Simulation summary

PET-OMat-S (machine-learned potential) predicts that CaCd2P2 in P-3m1 has a cell volume per atom of 23 Å³ per atom. Measurements on it find a volume of 22.28 Å³/atom (diffraction).

DFT (PBE) predicts that a (001) film of NiP2 (thickness ≈ 14 Å) has a work function of 4.9 eV.

DFT (PBEsol) predicts that a Sb(Si) center in CdZnSiO4 in I212121 (1 in every 4 substituted) (remark: doubtful) has a total spin moment m_s of the cell of 0.406 Bohr magnetons and a maximum spin magnetic moment on a single atom of 0.052 Bohr magnetons.

DFT (PBEsol) predicts that a neutral Al-on-Pt antisite in PtInAl in F-43m (24-atom cell) has an avg. 1NN radial relaxation around the defect (+ outward, − inward) of 0.076 angstrom and a maximum atomic displacement in the host lattice of 0.150 angstrom.

DFT (PBEsol) predicts that Ta2W2CN3 in P3m1 has a lowest ω_opt(Γ) (< 0 if imaginary) of 95.69 cm^-1.

PW91 predicts that ordered PdTe0.5S1.5 in P21 has an electronic DOS in a window of about ±0.4 eV centered on the Fermi energy of 0.594 states/eV per atom.

DFT (PBE) gives the (111) facet of delta-TiH2 (d_slab = 7.7 Å) a vertical distance between the film's topmost and bottommost nuclei of 6.872 angstrom and a shortest nearest-neighbor distance of 1.909 angstrom.

r2SCAN+rVV10 gives a neutral V(C) center in Ti2CN in Pmmn (32-atom cell, chemical potentials of the pure elements) (remark: doubtful: it includes the strain energy of another functional's geometry) a formation energy E_f of 1.4 eV.

DFT (PBEsol) predicts that a neutral H(i) center in HfTi5N6 in C2/m (24-atom simulation cell) has an electronic DOS in a window of about ±0.4 eV centered on the Fermi energy of 0.381 states/eV per atom.

SevenNet-0 (machine-learned potential) gives the (001) surface of IrCoGeSi in P21 (4.7 Å film) (remark: doubtful) a surface energy σ of 0.9 J m⁻².

DFT (PBEsol) predicts that a neutral V(In) center in ordered Sc0.75In0.25N in R-3m (32-atom simulation cell) has an avg. 1NN radial relaxation around the defect (+ outward, − inward) of 0.098 angstrom and a maximum atomic displacement in the host lattice of 0.102 angstrom.

DFT (PBEsol) gives a neutral O(i) center in α-PbO2 (24-atom simulation cell) a computed energy gap between occupied and unoccupied states of 0.000 eV.

DFT-LDA gives the (11-20) facet of B2NP in R3m (d_slab = 10.1 Å) a work function of 5.0 eV.

HSE06 hybrid DFT gives a neutral V(Se) center in a sheet of MnP2GeSe6 (30-atom simulation cell) a VBM depth below vacuum of 5.6 eV.

DFT (PBE) predicts that InAlO3 in Imma has a formation enthalpy of -2.2 eV per atom.

r2SCAN meta-GGA gives a neutral H(i) center in w-AlN (48-atom simulation cell) a total spin moment m_s of the cell of 1 Bohr magnetons and a maximum spin magnetic moment on a single atom of 0.464 Bohr magnetons.

DFT (PBEsol) gives a neutral Ge(i) center in ordered ZrGe0.5Si0.5S in P-4m2 (24-atom cell, chemical potentials of the pure elements) a formation energy E_f of 6.2 eV.

HSE06@PBE gives a sheet of BN a VBM depth below vacuum of 6.6 eV.

DFT (PBE) gives a Si(Ga) center in ordered In0.5Ga0.5AlO3 in R3 (1 in every 4 substituted) a lattice parameter a of 5.062 angstrom, a cell parameter along the c axis of 13.52 angstrom, an average nearest-neighbor distance at the 6-coordinate dopant site of 1.857 angstrom and a change in average atomic volume of -0.120 %.

HSE06@PBE gives the (110) facet of ordered Sr0.5Ca0.5Te in P4/mmm (d_slab = 9.7 Å) a VBM depth below vacuum of 5.0 eV.

PBEsol0 predicts that a P(As) center (site 3 of 5) in Ga3Al3As5Sb in P3m1 (1 in every 15 substituted) has a computed largest gap near E_F of 1.094 eV and a computed energy gap between occupied and unoccupied states of 1.094 eV.

LDA+U gives a N(O) center (site 6 of 8) in ordered Hf0.25Zr0.5Ti0.25O2 in Pm (1 in every 16 substituted) (remark: doubtful) a total spin moment m_s of the cell of 1 Bohr magnetons and a maximum spin magnetic moment on a single atom of 0.721 Bohr magnetons.

DFT (PBE) gives the (010) facet of ordered Si0.75Ge0.25 in Imm2 (6.4-Å-thick slab passivated with hydrogen) a CBM depth below vacuum of 3.8 eV.

DFT (PBE) predicts that the (111) facet of antifluorite Li2S (d_slab = 13.2 Å) has a computed energy gap of 3.6 eV.